Simulation summary

| crystal | symmetry | case | functional | remark | result | lab value |
|---|---|---|---|---|---|---|
| TiPBr | Pmmn, No. 59 | free-standing 2D crystal, number of layers: 1 | PBE+D3(BJ) | doubtful | D(E) averaged from about 0.2 eV below to about 0.2 eV above EF 0.181 states/eV per atom | - |
| gallium antimonide-I | - | (1 1 0)-oriented surface, 6.6 Å thick film | DFT-HSE06 | - | ionisation energy 4.9 eV | ionisation energy = 4.76 eV (single crystal, (110) face, photoelectric threshold) |
| thenardite (Na2SO4) | Fddd | - | DFT-r2SCAN | - | V/N 12 Å3/atom | volume = 12.67 Å³/atom (diffraction) |
| Al2Ni | P-3m1, No. 164 | (11-20)-oriented surface, 7.0 Å thick film | DFT-PBEsol | - | work function φ 4.3 eV | - |
| ordered GaSe0.5S0.5 | R3m, No. 160 | - | PBEsol+D3(BJ) | doubtful: it includes the strain energy of another functional's geometry | ΔHf -0.6 eV per atom | - |
| ordered Hf0.75Zr0.25S0.25Se1.75 | Cm, No. 8 | free-standing 2D crystal, N = 2 layers | HSE06@PBE | - | CBM depth below vacuum 4.7 eV | - |
| Na6Sn2S7 | C2/c | Al substituting for Sn, 1 in 4 | DFT-PBE | - | net spin magnetisation per cell 0.991 μ_B; largest local magnetic moment (spin contribution) 0.255 μ_B | - |
| SrMgCuSb2 | P3m1, No. 156 | - | DFT-PBEsol | - | V/N 27 Å3/atom | - |
| InAl4P3As2 | Imm2 | - | DFT-PBEsol | - | calculated largest energy gap near the Fermi level 1.196 eV; calculated energy of the lowest unoccupied state relative to the highest occupied state 1.196 eV | - |
| ordered In0.2Ga0.6Al0.2As | Imm2, No. 44 | (0 1 0)-oriented surface, 8.1 Å thick film | HSEsol | - | ionisation energy 5.4 eV | - |
| Mn2Nb2O7 | C2/m, No. 12 | - | r2SCAN+rVV10 | not the ground state | magnetization M 0.9 μB per atom | - |
| BaBi2Cl8 | C2/m | - | DFT-PBEsol | - | ΔHf -1.4 eV per atom | - |
| Bi4InGaSb2Te12 | Pm | - | PBE+D3(BJ) | - | ΔHf -0.2 eV per atom | - |
| Si2CGe | P3m1 | (11-20) surface, 3.5 Å film | PET-OMat-S (machine-learned potential) | - | specific surface energy 0.6 J/m2 | - |
| ordered In0.5Al0.5N | Cm, No. 8 | - | DFT-PBE | - | V/N 13 Å3/atom | - |
| YScAlN3 | P3m1, No. 156 | (11-20)-oriented surface, 6.4 Å thick film | DFT (LDA) | - | ionisation energy 3.7 eV | - |
| SrMg2Bi2 | P-3m1, No. 164 | - | DFT-PBE | - | ΔHf -0.6 eV per atom | - |
| ordered In0.4Ga0.6As | Cm, No. 8 | (0 1 0)-oriented surface, 4.1 Å thick film | DFT-PBEsol | - | CBM depth below vacuum 3.7 eV | - |
| BaMg2N2 | - | film with its surfaces parallel to the (110) planes, thickness ≈ 11 Å, indices referred to the ordered cell, Sr substituted for the outermost Ba | DFT-HSE06 | - | calculated band-gap energy 0.5 eV | - |
| rutile HfO2 | P42/mnm | (001) surface, 6.4 Å film | DFT-PBEsol | - | CBM depth below vacuum 2.3 eV | HfO2 (phase not stated): electron affinity = 2.7 eV |
| cotunnite-type strontium hydride | - | (0 0 1)-oriented surface, 10.8 Å thick film | HSE06@PBE | - | calculated band-gap energy 4.0 eV | - |
| Ti6SeS5 | P-6m2, No. 187 | neutral S vacancy defect (site 1 of 3), cell size N_atoms = 36 | DFT-PBEsol | - | D(E) averaged from about 0.4 eV below to about 0.4 eV above EF 0.660 states/eV per atom | - |
| WRu3 | P6_3/mmc, No. 194 | (0001)-oriented surface, 8.6 Å thick film | DFT (LDA) | doubtful: it includes the strain energy of another functional's geometry | specific surface energy 3.1 J/m2 | - |
| Au2InSnBi2 | R3m, No. 160 | As incorporated on the Bi sublattice (site 1 of 2), with 25% arsenic | DFT-PBEsol | - | cell parameter a 4.672 Å; c lattice constant 23.99 Å; average of the 4 shortest interatomic distances from the doping site 2.825 Å; atomic volume change ΔΩ/Ω0 -3.791 % | - |
| ilmenite-type lithium tantalate | - | - | r2SCAN+D3(BJ) | - | static dielectric constant ε0 18 | LiTaO3 (R3c): static permittivity = 41 |
| CdHfO3 | R32 | - | DFT-PBE | - | calculated band-gap energy 2.3 eV | - |
| YSc2AlN4 | C2/m | - | DFT (LDA) | - | calculated band-gap energy 0.3 eV | - |
| Ir3Co7 | P3m1, No. 156 | Ni incorporated on the Co sublattice (site 6 of 7), with 4.76% nickel | DFT-PBEsol | doubtful: differences from other cells or methods may come from unequal k-meshes, smearings or other settings | net spin magnetisation per cell 33.74 μ_B | - |
| CsKF2 | P4/mmm | - | DFT-r2SCAN | - | highest Gamma-point phonon wavenumber of the calculated cell 211.2 cm^-1 | - |
| orthorhombic nickel monosilicide | Pnma, No. 62 | (1 0 0)-oriented surface, 10.4 Å thick film | revPBE | - | D(E) averaged from about 0.2 eV below to about 0.2 eV above EF 0.394 states/eV per atom | - |
| Li4Cl3Br | C2/m | (010) surface, 7.3 Å film | DFT-PBEsol | - | vertical distance between the film's topmost and bottommost nuclei 5.996 Å | - |
| Cu2GaAlSe4 | I-4 | neutral Se interstitial, 40-atom cell, from the pure elements | DFT (LDA) | - | energy of formation 2.2 eV | - |